Formula; Space group; System; Method; Bulk modulus B0 [GPa]; experiment
SrGaSnH; P3m1, trigonal; -; PBEsol; 44; -
TiSiC2; P3m1, trigonal; -; PBEsol; 180; -
ordered Sr0.5Ca0.5; P4/mmm, tetragonal; -; PET-OMAD-S (machine-learned potential); 14; -
ordered Ta0.5Nb0.5; Pm-3m, cubic; -; PET-OMAD-S (machine-learned potential); 160; -
Rb; Im-3m, cubic; 6 GPa; LDA; 20; Rb (Im-3m) at ambient pressure: bulk modulus = 3 GPa
Ba4Se3O; Pm-3m, cubic; -; PBE; 39; -
RuAu; P-6m2, hexagonal; -; PBEsol; 246; -
Ge5Sn; I-4m2, tetragonal; -; PBEsol; 61; -
GaBPSb; P3m1, trigonal; -; MACE-MPA-0 (machine-learned potential); 76; -
O3-NaRhO2; -; +3% equibiaxial strain in (11-20); PBEsol; 107; -
RuAgPt2; P3m1, trigonal; -; SevenNet-0 (machine-learned potential); 204; -
AlB2N2P; I-4m2; -; PET-MAD-S 1.6 (machine-learned potential); 207; -
body-centered cubic Na; -; 8 GPa; PET-OMAD-S (machine-learned potential); 31; Na (Im-3m) at ambient pressure: bulk modulus = 6.3 GPa (293 K)
Zr2TiB6; R-3m, rhombohedral; -; PET-OMAD-S (machine-learned potential); 228; -
C15 SrIr2; -; -; PBEsol; 167; bulk modulus = 148.7 GPa (cubic Laves phase C15 (MgCu2 type))
NbMo; Pm-3m, cubic; -; optB88-vdW; 219; -